LDA run on ZrTiS4 (space group P-3m1), biaxial ε∥ = -2.25%, (0001) plane finished: computed bandgap = 0.00 eV
GW (G₀W₀@HSE06) run on rutile GeO2, -2% [001] uniaxial strain finished: computed bandgap = 5.03 eV; vs measured: unstrained GeO2 (rutile, P42/mnm): band gap 4.6 eV (single crystal, spectroscopic ellipsometry)
HSEsol+SOC run on Ti2TaNbRu4 (space group P4/mmm) finished: computed bandgap = 0.00 eV
DSH run on TiGeSi2O8 (space group Immm), biaxial ε∥ = -0.8%, (001) plane finished: computed bandgap = 5.01 eV
WC run on Ti3Co2IrAl6 (space group Cmmm) finished: computed bandgap = 0.00 eV
optB88-vdW run on CsMgZn3As3 (space group Pmm2) finished: computed bandgap = 0.18 eV
PBEsol+DMFT run on CaCrMnP2 (space group I-4m2), +3% biaxial strain in (100), no Poisson relaxation finished: computed bandgap = 0.00 eV
GGA-PBEsol run on Mo4Ir3Pt (space group Fmm2) finished: computed bandgap = 0.00 eV
r²SCAN run on Li2CoSnO4 (space group P2/m) finished: computed bandgap = 1.35 eV
HSE run on Cd2STe (space group P-4m2) finished: computed bandgap = 1.36 eV
HSE06+D3 run on Li2H6PtO6 (space group P-3), -2.25% biaxial strain in (0001), no Poisson relaxation finished: computed bandgap = 4.61 eV
r2SCAN+SOC run on AgCu2Al4 (space group Cmmm) finished: computed bandgap = 0.00 eV
r²SCAN run on MgHg2S3 (space group Immm), using the MgCd2S3 cell parameters finished: computed bandgap = 0.00 eV
HISS run on La2Co2Al (space group Immm) finished: computed bandgap = 0.00 eV
HSE run on Ge8SiC (space group Imm2), biaxial ε∥ = -2.4%, (001) plane finished: computed bandgap = 0.00 eV
HISS run on In4AlP3Sb2 (space group Imm2), on the lattice of In4AlAs3Sb2 finished: computed bandgap = 0.80 eV
r²SCAN run on ScPd2Ga (space group P4/mmm) finished: computed bandgap = 0.00 eV
TASK run on InGaAlN3 (space group P3m1) finished: computed bandgap = 1.75 eV
revTPSS run on BaPdH6 (space group R-3m) finished: computed bandgap = 2.33 eV
rVV10 run on SrCaI4 (space group P2/m), biaxial ε∥ = -1%, (100) plane finished: computed bandgap = 3.22 eV
HSE run on Ca2CdO3 (space group P-3m1), using the Ca2MgO3 cell parameters finished: computed bandgap = 4.48 eV
SG4 run on HfZr3C4 (space group I4/mmm) finished: computed bandgap = 0.00 eV
GGA-PBEsol run on BiSb3O2Se4 (space group Cm) finished: computed bandgap = 0.43 eV
SCAN run on GaB2N2P (space group I-4m2), biaxial ε∥ = -1.5%, (110) plane finished: computed bandgap = 1.06 eV
HSE run on ScGaAl2N4 (space group P4mm), at 2 gigapascals finished: computed bandgap = 1.88 eV
GGA-PBEsol run on BaIrTe (space group P-6m2) finished: computed bandgap = 0.00 eV
r2SCAN+rVV10 run on Hf3Au6Zn2Ga (space group Immm) finished: computed bandgap = 0.00 eV
HSE run on Ga2AlB2As5 (space group Cm) finished: computed bandgap = 1.11 eV
HSEsol run on B2 CoZr (space group Pm-3m) (remark: not the ground state) finished: computed bandgap = 0.00 eV
DD-RSH-CAM run on Be3ZnSe4 (space group P-43m), at 7.5 gigapascals finished: computed bandgap = 3.83 eV
AM05 run on Ba2Sr2Ag (space group P4/mmm), using the Ba2Sr2Cu cell parameters finished: computed bandgap = 0.00 eV
r²SCAN run on Cu2ZnGeTe4 (space group I-4), under uniaxial strain of +2% in the [100] direction, other dimensions fixed finished: computed bandgap = 0.00 eV